With PBE+U, we obtain for Ti<sub>4</sub>Mn<sub>2</sub>O<sub>9</sub>F<sub>2</sub> in C2/m, monoclinic a net moment of 0.0 μB per atom. Calculations on Mn<sub>2</sub>Rh<sub>2</sub>SbIn<sub>3</sub> in Pm, monoclinic with PBE yield a net moment of 0.0 μB per atom. Calculations on CuAgCo in Imm2, orthorhombic (under 6 GPa) with r2SCAN yield a net moment of 0.6 μB per atom. With PBE, we obtain for V<sub>3</sub>As<sub>2</sub>Se<sub>3</sub> in P-62m, hexagonal a net moment of 0.4 μB per atom. Calculations on Fe<sub>3</sub>Ni<sub>2</sub>Co in P3m1, trigonal with r2SCAN yield a net moment of 1.9 μB per atom. With SCAN, we obtain for ZnCoCs<sub>6</sub>Cl<sub>10</sub> in I-42m, tetragonal a net moment of 0.2 μB per atom. With HSE06, we obtain for VZrHf<sub>2</sub>O<sub>8</sub> in Cmmm, orthorhombic (-3.6% (001) biaxial strain) a net moment of 0.1 μB per atom. With PBE, we obtain for FeCr2O4 in Fd-3m a net moment of 0.3 μB per atom. Measurements on it find a saturation moment per atom of 0.12 μB (spinel, 4 K). Calculations on KAg7Mn2O6 in C2/m with r2SCAN yield a net moment of 0.5 μB per atom. Calculations on TiScO<sub>3</sub> in R-3c, rhombohedral (in the unit cell of ScLuO<sub>3</sub>) with PBE yield a net moment of 0.2 μB per atom. With LDA, we obtain for Ti2CrN3 in Immm a net moment of 0.3 μB per atom. Calculations on a sheet of VNi3Te8 (+1.5% biaxial strain in its plane) with r2SCAN yield a net moment of 0.1 μB per atom. With PBE, we obtain for NiFe<sub>7</sub>Mn<sub>8</sub> in Pm-3m, cubic a net moment of 1.6 μB per atom. Calculations on CuNa<sub>2</sub>F<sub>4</sub> in P2<sub>1</sub>/c, monoclinic ([010] axis strained uniaxially by +1%) with SCAN yield a net moment of 0.1 μB per atom. With LDA, we obtain for PdPtFeCr in Pmm2, orthorhombic (in the unit cell of CrFePtNi) a net moment of 0.0 μB per atom. With LDA, we obtain for VNbO4 in I-4m2 (+1% biaxial strain in the (100) plane, other dimensions held) a net moment of 0.3 μB per atom. With PBE, we obtain for TiCaAsI in Pmm2, orthorhombic a net moment of 0.5 μB per atom. With PBEsol, we obtain for CrPdO<sub>2</sub> delafossite (remark: not the ground state) a net moment of 0.7 μB per atom. Calculations on In<sub>3</sub>Co<sub>4</sub>Au in P-6m2, hexagonal with PBEsol yield a net moment of 0.9 μB per atom. With PBEsol, we obtain for Fe (elemental iron) in Im-3m, cubic (antiferromagnetic order between adjacent (110) planes) a net moment of 0.0 μB per atom. Experimentally, Fe (Im-3m) has a saturation moment per atom of 2.22 μB (magnetization). With PBEsol, we obtain for TiMnIn<sub>2</sub>Te<sub>4</sub> in I-42m, tetragonal a net moment of 0.0 μB per atom. Calculations on RuCo<sub>2</sub>Si in Fm-3m, cubic (in the unit cell of Co<sub>2</sub>FeSi) with PBE yield a net moment of 0.8 μB per atom. Calculations on CoZnO3 in R-3 (+1% uniaxial strain along [0001], other dimensions held) with PW91 yield a net moment of 0.2 μB per atom. Calculations on NiMnBAs in Pm, monoclinic (under 6 GPa) with RPBE yield a net moment of 0.2 μB per atom.